rhombohedral MoN₄Ti₂Zr [R3m] (-0.5% biaxial strain in the (0001) plane) was studied in r²SCAN, where its mean atomic volume equals 10.2 Å^3/atom.
Within TM, SbSe [Imm2] is found to have a mean density of states in a window of roughly ±0.2 eV centred on EF of 0.059 states/eV per atom.
Within r²SCAN, cubic FeGaMnNb [P4̄3m] is found to have a mean density of states in a window of roughly ±0.4 eV centred on EF of 0.590 states/eV per atom, a spin polarisation in the vicinity of the Fermi level of -31.55 % and a largest on-site spin moment of 3.515 μB.
Within SevenNet-l3i5 (machine-learned potential), CsKTeF6 [P312] (remark: without LO-TO splitting) is found to have a top zone-centre optical mode of 468 cm-1.
La3Au3AsP2H3 [R3] was studied in GGA-PBEsol, where its bulk modulus B0 equals 93 GPa.
Within r²SCAN, Cs2LiLuI6 [Fm-3m] is found to have a theoretical direct gap Eg,dir of 3.712 eV.
Within BEEF-vdW, cubic TeTi₇ [Fm3̄m] (at 9 GPa) is found to have a mean atomic volume of 16.3 Å^3/atom.
Within r²SCAN, tetragonal Ga₃MoZr₄ [I4/mcm] (at 4 GPa) is found to have a mean atomic volume of 18.2 Å^3/atom.
tetragonal Mg₃BN₃ (magnesium boronitride) [P4/mmm] was studied in r²SCAN, where its strong-absorption onset (α = 10 μm⁻¹) equals 3.821 eV, its R(589 nm) equals 13.75 %, its refractive index at a wavelength of 589 nm equals 2.168, its imaginary part of the refractive index at 589 nm equals 0.137, its refractive index at a wavelength of 193 nm equals 2.312 and its imaginary part of the refractive index at 193 nm equals 0.756.
HfNbRuNi [P4mm] was studied in SevenNet-l3i5 (machine-learned potential) (remark: without LO-TO splitting), where its top zone-centre optical mode equals 186 cm-1.
Within GGA-PBEsol, ScInPo2 [P-3m1] (remark: without LO-TO splitting) is found to have a top zone-centre optical mode of 225 cm-1.
Within vdW-DF2, tetragonal BiCuIn₈Ni₂ [P422] is found to have a mean atomic volume of 26.8 Å^3/atom.
Ruddlesden-Popper Ba2SnO4 [I4/mmm] (at 3 GPa) was studied in TASK, where its hole effective mass (harmonic mean over directions) equals 1.712 m₀ and its median optical excitation energy equals 10.85 eV.
Within r2SCAN+D3(BJ), NbPt3S8 [P-3m1] (+2.4% biaxial strain in the (0001) plane) is found to have a strain component in the direction normal to (0001) of -3.556 %.
triclinic C₁₀H₁₂N₄O₅S [P1] was studied in HSE06+D3, where its unit-cell parameter a equals 5.198 angstrom, its unit cell dimension b equals 7.149 angstrom, its cell length c equals 8.833 angstrom, its crystal density equals 1.669 g/cm3 and its average nearest-neighbour interatomic distance equals 1.154 angstrom. Experimentally, C10H12N4O5S (P1) has a = 5.235, b = 7.186, c = 8.997 Å (293 K, X-ray diffraction, on the paper's own axes).
cubic GeHfO₃ [Pm3̄m] (at 3 GPa) was studied in HSE, where its electron effective mass m* equals 0.30 m₀.
Within optB88-vdW, orthorhombic Al₃Au₂HfPtZr₂ [Amm2] is found to have a mean density of states in a window of roughly ±0.2 eV centred on EF of 0.391 states/eV per atom.
tetragonal AsSeU [P4/nmm] was studied in GGA-PBEsol, where its lowest ω_opt(Γ) (< 0 if imaginary) equals 64.34 cm-1.
Within LDA, AgSb2F12 [P-1] (+0.8% biaxial strain in the (001) plane) (remark: doubtful: the average over energy may be far from the value at the Fermi level itself, and can even change the other way) is found to have a mean density of states in a window of roughly ±0.4 eV centred on EF of 0.256 states/eV per atom.
Within r²SCAN, rock-salt hafnium(III) nitride [Fm3̄m] is found to have a mean density of states in a window of roughly ±0.2 eV centred on EF of 0.294 states/eV per atom, an average band velocity magnitude at EF of 11.25 10⁵ m/s, a polycrystalline shear modulus in the Voigt-Reuss-Hill approximation of 173.8 GPa, a modulus of elasticity (Hill average) of 433.0 GPa, a Poisson's ratio (Hill) of 0.246 and a longitudinal sound speed in the polycrystalline material of 6.112 km s⁻¹. In the lab, it shows a shear modulus of 202 GPa (cubic), a Young's modulus of 420 GPa (ceramic, 298 K, stoichiometric, porosity unknown) and a Poisson's ratio of 0.25 (cubic).
Within r²SCAN, tetragonal Cu₃Mg₄Ru [P4/mmm] (on the lattice of Mg4RuAg3) is found to have an average nearest-neighbour interatomic distance of 2.792 angstrom and a first-shell ⟨d⟩ at the Cu site of 2.975 angstrom.
orthorhombic Sb₂O₅ (diantimony pentoxide) [Cmmm] was studied in r²SCAN, where its crystal density equals 5.663 g/cm3, its average nearest-neighbour interatomic distance equals 1.931 angstrom, its unit-cell parameter a equals 3.906 angstrom, its unit cell dimension b equals 12.80 angstrom, its cell length c equals 3.793 angstrom and its minimum nearest-neighbour distance for Sb equals 1.896 angstrom. Experimentally, Sb2O5 (C2/c) has a density of 6.7 g/cm³.
Within PET-OMAD-S (machine-learned potential), tetragonal BaNb₅O₈ [P4/m] (+0.75% biaxial strain in the (001) plane) is found to have a strain energy Es of 1.567 meV atom⁻¹ and a mean in-plane stress σ∥ (positive = tensile) of 2.590 GPa.
Within r²SCAN, MnFe3PtCo [Pmm2] (remark: doubtful) is found to have a mean atomic volume of 12.9 Å^3/atom.